{"compound": "dolomite (CaMg(CO3)2)", "method": "r2SCAN+rVV10", "bulk modulus [GPa]": 103, "observed": "bulk modulus = 94.9 GPa (dolomite, single crystal, 298 K, adiabatic)"}
{"compound": "HoPt3", "space_group": "Pm-3m", "method": "MACE-MPA-0 (a learned potential that was trained on PBE), at its own relaxed structure and not DFT's", "formation energy [eV/atom]": -1.05}
{"compound": "danburite (CaSi2B2O8)", "method": "DFT-LDA", "volume [Å³/atom]": 10.1, "observed": "volume = 10.46 Å³/atom (diffraction)"}
{"compound": "rutile FeF2", "space_group": "P42/mnm", "method": "r2SCANh", "isotropic shear modulus [GPa]": 35.7, "isotropic Young's modulus [GPa]": 96.9, "isotropic Poisson's ratio": 0.357, "elastic constant C11 [GPa]": 129, "elastic constant C12 [GPa]": 101, "elastic constant C13 [GPa]": 96.2, "observed": "C11 = 126.5 GPa (1.5 K), C12 = 98.72 GPa (1.5 K), C13 = 93 GPa (at 1.5 K)"}
{"compound": "TaV2 Laves phase", "space_group": "Fd-3m", "method": "rev-vdW-DF2", "volume [Å³/atom]": 14.8, "observed": "volume = 15.29 Å³/atom (diffraction)"}
{"compound": "L12 ZrRh3", "method": "r2SCAN0", "elastic constant C33 [GPa]": 392, "elastic constant C44 [GPa]": 172, "elastic constant C66 [GPa]": 172}
{"compound": "Laves phase CsBi2", "space_group": "Fd-3m", "method": "RPBE", "volume [Å³/atom]": 41.9}
{"compound": "rutile CrO2", "method": "r2SCAN+U", "lattice constant a [Å]": 4.410, "lattice constant c [Å]": 2.925, "observed": "a = 4.421 Å (rutile)"}
{"compound": "hcp Tm", "method": "AM05", "isotropic shear modulus [GPa]": 32.7, "isotropic Young's modulus [GPa]": 79.8, "isotropic Poisson's ratio": 0.220, "elastic constant C11 [GPa]": 91.6, "elastic constant C12 [GPa]": 27.1, "elastic constant C13 [GPa]": 23.4, "observed": "shear modulus = 30.4 GPa, Young's modulus = 75.8 GPa, Poisson's ratio = 0.213 (hcp, 300 K), C11 = 92.5 GPa (ultrasonic velocities at room temperature), C12 = 33.5 GPa (ultrasonic velocities at room temperature)"}
{"compound": "Sr-åkermanite (Sr2MgSi2O7)", "space_group": "P-421m", "system": "structure from r2SCAN relaxation", "method": "r2SCAN0", "calculated least direct gap [eV]": 7.71}
{"compound": "CsCl-type TmAu", "space_group": "Pm-3m", "method": "BEEF-vdW", "lattice constant a [Å]": 3.572, "observed": "a = 3.516 Å (diffraction)"}
{"compound": "bismuthinite (Bi2S3)", "space_group": "Pnma", "method": "revPBE+D3", "elastic constant C33 [GPa]": 78.1, "elastic constant C44 [GPa]": 39.0, "elastic constant C66 [GPa]": 17.9}
{"compound": "rhombohedral B4C", "space_group": "R-3m", "method": "rVV10", "formation energy [eV/atom]": -0.05, "observed": "formation enthalpy = -17.1 kcal/mol (298 K)"}
{"compound": "B5 Ba1 K1 O9", "space_group": "P21/c", "method": "r2SCAN0", "calculated least direct gap [eV]": 7.83}
{"compound": "ferrite (Fe)", "method": "r2SCANh", "isotropic shear modulus [GPa]": 56.8, "isotropic Young's modulus [GPa]": 154, "isotropic Poisson's ratio": 0.355, "elastic constant C11 [GPa]": 212, "elastic constant C12 [GPa]": 159, "elastic constant C13 [GPa]": 159, "observed": "shear modulus = 83 GPa (298 K), Young's modulus = 212 GPa (polycrystal, 293 K, flexural resonance), Poisson's ratio = 0.293 (293 K, soft), C11 = 234 GPa (bcc, single crystal, 298 K), C12 = 141 GPa (α, bcc, single crystal, 298 K)"}
{"compound": "beta-FeSO4", "method": "HSE", "volume [Å³/atom]": 12.1, "observed": "volume = 11.81 Å³/atom (293 K, diffraction)"}
{"compound": "farringtonite Mg3(PO4)2", "space_group": "P21/c", "method": "HSEsol", "volume [Å³/atom]": 12.0, "observed": "volume = 10.99 Å³/atom (diffraction)"}
{"compound": "Se1 Zn1", "system": "structure from r2SCAN relaxation", "method": "GGA-PBEsol", "remark": "on the structure from r²SCAN, of the electrons alone, at long wavelengths", "refractive index": 2.74, "birefringence": 0.000, "observed": "refractive index = 2.66 (zincblende, wavelength within 546-633 nm)"}
{"compound": "rocksalt SnTe", "method": "HSE", "electronic permittivity": 43.8, "observed": "electronic permittivity = 45"}
{"compound": "Ba(IO3)2·H2O", "space_group": "C2/c", "method": "r2SCAN+rVV10", "lattice constant a [Å]": 13.070, "lattice constant b [Å]": 7.885, "lattice constant c [Å]": 8.992, "cell angle β [degrees]": 131.30, "observed": "b = 7.981 Å (single crystal, 295 K, single-crystal X-ray diffraction, on the paper's own axes)"}
{"compound": "B2 ScIr", "method": "revTPSS", "magnetic moment [μB/atom]": 0.00}
{"compound": "GdB6", "space_group": "Pm-3m", "method": "r2SCAN+D4", "formation energy [eV/atom]": -0.51}
{"compound": "Cs1 O3 V1", "space_group": "Pbcm", "method": "PBE+D3", "lattice constant a [Å]": 5.492, "lattice constant b [Å]": 12.226, "lattice constant c [Å]": 5.810, "observed": "a = 5.393, b = 12.249, c = 5.786 Å (diffraction, on the paper's own axes)"}
{"compound": "orthorhombic CuGeO3", "space_group": "Pmma", "method": "GGA-PBE", "volume [Å³/atom]": 14.1, "observed": "volume = 11.95 Å³/atom (diffraction)"}